Formula & Symmetry & experiment & Method & Result \\
\hline
ZrLuCl$_7$ & #11 & - & PBE & volume per atom 36.9 Å³ per atom \\
cubic hafnium(IV) nitride & - & density 13.06 g/cm³ (cubic (c-Hf3N4)) & PBE & density ρ 12.86 g/cm³; energy relative to competing phases 75 meV atom⁻¹; E$_{coh}$ 7.27 eV per atom \\
Mn$_4$Zr$_2$P$_3$ & #189 & - & r2SCAN & net magnetic moment μ 0.00 Bohr magnetons per atom \\
AlMn$_2$ThGe & #107 & - & PBE & volume per atom 18.4 Å³ per atom \\
MoNBr & C2/m & - & r2SCAN & formation energy -0.45 eV per atom \\
uranium arsenide & #166 & UAs (Fm-3m): volume 23.96 Å³/atom (diffraction) & PBE & volume per atom 24.1 Å³ per atom \\
lutetium borate & #19 & - & PBE & formation energy -2.96 eV per atom \\
CdSiP2 & I-42d & formation enthalpy -108.8 kJ/mol & r2SCANh & formation energy -0.30 eV per atom \\
ZrCu2 & I4/mmm & - & r2SCAN & net magnetic moment μ 0.00 Bohr magnetons per atom \\
SnCdLi$_2$Se$_4$ & #31 & - & HSEsol & formation energy -0.90 eV per atom \\
SnFe$_2$Ti$_2$ & #127 & - & r2SCAN & density ρ 6.96 g/cm³; energy relative to competing phases 144 meV atom⁻¹; E$_{coh}$ 4.53 eV per atom; electronic DOS g(E$_F$) 0.62 per eV per atom \\
Mn$_2$SrKO$_5$ & #26 & - & r2SCAN & formation energy -2.23 eV per atom \\
BiNa$_2$O$_2$Cl & #2 & - & HSE06+D3 & calculated energy band gap 3.02 eV \\
Rb2CaCl4 & I4/mmm & - & r2SCAN+rVV10 & volume per atom 32.6 Å³ per atom \\
Tl$_8$RhLa$_2$ & #123 & - & r2SCAN & calculated energy band gap 0.00 eV \\
Si$_3$O$_4$F$_4$ & #5 & - & r2SCAN & density ρ 2.24 g/cm³; energy relative to competing phases 6 meV atom⁻¹; E$_{coh}$ 5.81 eV per atom \\